Computed values

- Mg4Ta2O9 in P63/m, no. 176: r²SCAN50 calculated smallest direct gap 9.411 eV
- Zr2Ni2Sn in Cmmm, no. 65: DFT-LDA (remark: without LO-TO splitting) highest zone-center phonon frequency 265 cm⁻¹
- ordered Sn0.125Si0.875 in Cm, no. 8: PET-OMat-S (machine-learned potential) (remark: without LO-TO splitting) highest zone-center phonon frequency 494 cm⁻¹
- LiPtH in P4/mmm, no. 123: GGA-PBEsol calculated band gap 0.00 eV
- orthorhombic platinum silicide, +1.5% biaxial strain parallel to (100): GGA-PBEsol volume 15.1 Å³ per atom [measured: unstrained PtSi (Pnma): volume = 14.95 Å³/atom (diffraction)]
- GdTeCl in P4/nmm, no. 129: rMS-RPBEl volume 26.4 Å³ per atom
- SrMnRuP2 in I-4m2: PET-OMat-S (machine-learned potential) (remark: not the ground state) elastic constant C44 35.04 GPa, Poisson's ratio (Hill average) 0.283, longitudinal speed of sound in a polycrystal 4.515 km/s, transverse speed of sound in a polycrystal 2.484 km/s, elastic Debye temperature 314.1 K
- NaScOsH6 in F-43m: DD-RSH-CAM calculated band gap 4.73 eV